DFT results

Compound; Symmetry; Case; Functional; Remark; Result; experiment
CmNi₂; Fd-3m; -; TM; -; volume 14.7 Å³/atom; -
Sr₃BaSSe₃; Pmmm; -; r2SCAN+D3(BJ)-ATM; -; static dielectric constant κ 11.2; -
vanadium aluminum germanide V₆AlGe; Pm-3; -; LDA; -; "density of states N(E) averaged over approximately EF ± 0.2 eV 1.802 states/eV per atom; largest on-site spin moment 0.000 μ_B"; -
sodium bismuth indium telluride Na₂BiInTe₄; P2/m; -; r²SCAN; -; "unit cell dimension a 7.609 Å; b 4.395 Å; c-axis length 8.000 Å; D_calc 5.757 g/cm³; mean NN distance 3.098 Å; cell angle beta (conventional cell) 108.4 degrees"; -
yttrium gallium aluminum nitride YGaAl₂N₄; Pmm2; uniaxial strain ε = +2.4% along [010]; r²SCAN; without LO-TO splitting; highest phonon wavenumber at q = 0 (without LO–TO splitting) 725 cm⁻¹; -
CsMgAuSe2; Cmme; on the lattice of CsMgAuTe2; r²SCAN; without LO-TO splitting; highest phonon wavenumber at q = 0 (without LO–TO splitting) 303 cm⁻¹; -
V₂TiSi₂C₅; P3m1; same cell size and shape as TiNb₂Si₂C₅; LDA; -; density of states N(E) averaged over approximately EF ± 0.2 eV 0.538 states/eV per atom; -
lead cadmium tin telluride PbCdSn₂Te₄; P2/m; -; r²SCAN; -; volume 31.9 Å³/atom; -
Au-Cu-In compound AuCuIn₄; P4/mmm; +0.5% equibiaxial strain in (110); r²SCAN; -; "unit cell dimension a 4.530 Å; c-axis length 6.540 Å; D_calc 8.905 g/cm³; mean NN distance 2.763 Å; minimum first-shell distance around Au 2.842 Å; longest Au bond length in the first coordination shell 2.842 Å"; -
AlGaInYN₄; Pm; -; HSE; -; calculated minimum direct band gap 2.590 eV; -
indium aluminum antimonide InAl₂Sb₃; Imm2; -; r²SCAN; -; "frequency of the lowest Γ-point optical mode (negative values denote imaginary frequencies) 52.93 cm⁻¹; directionally averaged lattice thermal conductivity κL at 300 K 19.01 W/(m·K); mean phonon thermal conductivity κph at 300 K, excluding phonon-isotope scattering 19.23 W/(m·K)"; -
PbCaSSe; R3m; -; GGA-PBEsol; -; "D_calc 5.798 g/cm³; mean NN distance 2.903 Å; unit cell dimension a 4.152 Å; c-axis length 20.62 Å; ⟨dNN⟩ (Ca site, 6-fold coordination) 2.893 Å"; -
cadmium magnesium zinc telluride Cd₂Mg₃ZnTe₆; P1; -; GGA-PBEsol; -; "longitudinal sound velocity vl (polycrystalline) 3.484 km/s; transverse wave speed cT in a polycrystalline solid 1.698 km/s; Debye characteristic temperature from elastic data 177.6 K"; -
Au-Al compound Au₃Al; Imm2; -; PET-OMat-S (machine-learned potential); "doubtful: it relaxed to a cell whose proportions differ from the given one's by over 8%; without LO-TO splitting"; highest phonon wavenumber at q = 0 (without LO–TO splitting) 266 cm⁻¹; -
calcium silver silicide CaAg₂Si₂; I4/mmm; -; r²SCAN; -; "density of states N(E) averaged over approximately EF ± 0.2 eV 0.267 states/eV per atom; Drude plasma energy ħω_p averaged over directions 5.519 eV; basal-plane Drude plasma energy ħω_p 5.137 eV; ωp ∥ c 6.214 eV; ρ0λ averaged over transport directions 15.02 10⁻¹⁶ Ω m²; ρ0λ within the basal plane 17.45 10⁻¹⁶ Ω m²"; -
TiTeS; Cm; -; rVV10; -; calculated band gap 0.00 eV; -
In-Pd-Cu compound InPd₂Cu; Fm-3m; -; LDA; -; E_form -0.39 eV atom⁻¹; -
moissanite-6H (silicon carbide); -; ε_biax = +2.4% in the (0001) plane, all other strains zero; evGW0@PBEsol; -; calculated minimum direct band gap 4.119 eV; unstrained SiC (3C, F-43m): smallest direct gap = 6.0 eV (298 K)
magnesium tantalum selenide MgTa₂Se₆; Imm2; -; r2SCAN-L; -; volume 25.1 Å³/atom; -
Sr₂SH₂; I4/mmm; -; PET-MAD-S 1.6+D3(BJ) (machine-learned potential); -; E_form -1.37 eV atom⁻¹; -
RuAl; P4/mmm; -; r2SCAN+SOC; -; calculated band gap 0.00 eV; RuAl (Pm-3m): band gap = 0 eV (metallic, no gap)
orthorhombic perovskite potassium niobate; -; +2.4% equibiaxial strain in (001); HSE; -; calculated band gap 3.40 eV; -
Ga₃In₂P₃As₂; R3m; -; rev-vdW-DF2; -; calculated band gap 0.00 eV; -
Hf2NiS4; Cm; -; HSE; -; E_form -1.51 eV atom⁻¹; -